DFT results

| formula | space group | system | method | remark | result | experiment |
|---|---|---|---|---|---|---|
| ordered Hg₀.₅Zn₀.₅Se | P3m1 | - | PET-OMAD-S (machine-learned potential) | - | elastic constant C44 17.67 GPa; Poisson's ratio (Hill average) 0.345; longitudinal speed of sound in a polycrystal 3.410 km/s; transverse speed of sound in a polycrystal 1.660 km/s; elastic Debye temperature 188.8 K | - |
| B2 NiGa | Pm-3m | - | DFT-PBE | - | density of states within about 0.2 eV of the Fermi level 0.428 states/eV per atom; mean Fermi velocity 6.971 10⁵ m/s | - |
| GeC | R-3m | +2% uniaxial strain along [1-100] | GFN1-xTB (tight binding) | - | calculated band gap 1.17 eV | - |
| zinc-blende GaP | F-43m | +2.4% biaxial strain in the (001) plane, other dimensions held | SCAN | - | calculated band gap 1.67 eV | unstrained GaP (zinc blende, F-43m): band gap 2.26 eV (indirect) |
| Ti2CO | R-3m | - | DFT-r2SCAN | - | bulk modulus 238 GPa | - |
| InPS₄ | I4̄ | - | GW (G0W0 from PBE) | - | calculated band gap 3.55 eV | band gap 3.44 eV |
| rock-salt SrTe | Fm3̄m | biaxial ε∥ = +0.8%, (001) plane | DFT-PBEsol | - | lowest optical phonon at the zone centre (negative if imaginary) 112.8 cm⁻¹; mean lattice thermal conductivity at 300 K 8.393 W/(m K); lattice thermal conductivity across the c axis at 300 K 8.038 W/(m K); lattice thermal conductivity along the c axis at 300 K 9.105 W/(m K); mean lattice thermal conductivity at 300 K with a single isotope of each element 8.656 W/(m K) | - |
| wurtzite InSb | P6₃mc | relaxed from Cmc2_1 | DFT-PBEsol | without LO-TO splitting | highest zone-center phonon frequency 175 cm-1 | InSb (zinc blende, F-43m): highest zone-centre phonon 180 cm⁻¹ (Raman spectroscopy) |
| δ1-MoN | - | - | WC | - | density of states within about 0.2 eV of the Fermi level 0.534 states/eV per atom; mean Fermi velocity 6.378 10⁵ m/s | - |
| AuZn₂ | Fm3̄m | - | DFT-PBEsol | - | lowest optical phonon at the zone centre (negative if imaginary) 144.3 cm⁻¹ | - |
| ordered Sc₀.₂₅Ga₀.₂₅Al₀.₅N | P4mm | - | DFT-PBE | - | formation energy -0.99 eV/atom | - |
| fluorite-type AuIn₂ | - | biaxial ε∥ = +3%, (111) plane | PET-MAD-S 1.6 (machine-learned potential) | without LO-TO splitting | highest zone-center phonon frequency 116 cm-1 | - |
| RbO₃Cl | R3m | - | DFT-PBEsol | - | elastic constant C33 14.88 GPa; elastic constant C44 11.28 GPa; Poisson's ratio (Hill average) 0.253; longitudinal speed of sound in a polycrystal 3.013 km/s; transverse speed of sound in a polycrystal 1.732 km/s; elastic Debye temperature 221.6 K | - |
| AlRh | R3̄m | - | DFT-PBEsol | - | density 8.215 g/cm³; mean distance to the nearest neighbour 2.574 Å; mean distance from Al to its 8 nearest neighbours 2.574 Å | AlRh (Pm-3m): density 8.1 g/cm³ (X-ray) |
| hexagonal diamond Si | P6₃/mmc | +3% biaxial strain parallel to (0001), zero out-of-plane strain | GW (G0W0 from PBE) | - | calculated smallest direct gap 1.156 eV | unstrained Si (Fd-3m): smallest direct gap 3.4 eV (298 K, at Γ) |
| wurtzite CdSe | P63mc | -3% biaxial strain in the (0001) plane | r2SCAN+rVV10 | - | mean electron effective mass 0.10 m_e | unstrained CdSe (wurtzite, P63mc): electron mass 0.13 m_e (300 K) |
| B1 RbI | - | - | DFT (LDA) | - | elastic constant C44 2.65 GPa; Poisson's ratio (Hill average) 0.314; longitudinal speed of sound in a polycrystal 2.425 km/s; transverse speed of sound in a polycrystal 1.263 km/s; elastic Debye temperature 118.5 K | C44 2.78 GPa (NaCl structure, single crystal, 298 K, adiabatic, ultrasonic), Poisson's ratio 0.309 (298.15 K), longitudinal speed of sound 2.245 km/s (298 K), transverse speed of sound 1.179 km/s (NaCl structure, polycrystal, derived from elastic constants and density, VRH average), Debye temperature 115 K (NaCl type) |
| rock-salt TiC | Fm-3m | -1.5% uniaxial strain along [111] | MEAM (force field) | - | volume 10.7 Å³/atom | unstrained TiC (Fm-3m): volume 10.13 Å³/atom (diffraction) |
| TaWNb2 | Fm-3m | - | DFT-PBEsol | - | formation energy -0.02 eV/atom | - |
| WMoAgAl₅ | P4/mmm | - | DFT-r2SCAN | doubtful | density of states within about 0.2 eV of the Fermi level 0.123 states/eV per atom | - |
| ZnTe | P63/mmc | - | HSE06+D3(BJ) | - | calculated band gap 0.00 eV | ZnTe (F-43m): band gap 2.3 eV (bulk) |
| TiW₇ | Im3̄m | - | DFT-r2SCAN | - | formation energy -0.06 eV/atom | - |
| MoB | Cmcm | in the NbB lattice | DFT-PBEsol | - | phonon-limited resistivity at 300 K 22.1 μΩ cm | unstrained MoB (β, rhombic, Cmcm): resistivity 25 μΩ cm |
| hexagonal WC | P6̄m2 | uniaxial strain ∥ [0001]: -2.4% | DFT-PBEsol | - | volume 10.1 Å³/atom | unstrained WC (P-6m2): volume 10.32 Å³/atom (diffraction) |